According to HSE06+D3, C9H6FNO3Se (P-1) has a calculated smallest direct gap of 4.007 eV.

According to ωB97X, Ba4PBiO (I4mm) has a calculated smallest direct gap of 5.295 eV.

At the vdW-DF3-opt2 level, strontium iodide (P6_3/mmc) shows a calculated smallest direct gap of 1.792 eV.

According to HSE06, Cs3SO4H (P-43m) has a calculated smallest direct gap of 4.131 eV and a hole mass (harmonic mean over directions) of 0.568 m_e.

At the HSE06@PBE level, antifluorite magnesium germanide (Fm-3m) shows a calculated smallest direct gap of 1.709 eV. In the lab, it shows a smallest direct gap of 1.64 eV (antifluorite, E0 transition at k = 0, tentative assignment, electroreflectance).

According to vdW-DF, a two-dimensional crystal of InSbSiTe4 has a calculated smallest direct gap of 0.421 eV.

According to HSE06, luzonite Cu3AsS4 has a calculated smallest direct gap of 0.940 eV. Measurements on Cu3AsS4 (I-42m) find a band gap of 1.2 eV.

At the HSE06 level, Cu2HgSnS4 (I-42m) (-2% biaxial strain in the (001) plane) shows a calculated smallest direct gap of 0.831 eV. Experimentally, unstrained Cu2HgSnS4 (I-42m) has a band gap of 0.9 eV (powder, diffuse reflectance).

At the GW (G0W0 from r2SCAN) level, Sn3GeS4Se4 (P2/m) shows a calculated smallest direct gap of 1.502 eV.

At the PBEsol+U level, Ba3SnO5 (P-43m) shows a calculated smallest direct gap of 1.356 eV.

According to r2SCAN+D3(BJ), cinnabar (mercury sulfide) (P3_221) has a calculated smallest direct gap of 1.724 eV. Measurements on it find a band gap of 2.0 eV (hexagonal, 300 K).

According to HSE06+D3(BJ), TiMo2S8 (P-3m1) (lattice parameters set to ZrMo2S8 values) has a calculated smallest direct gap of 0.746 eV.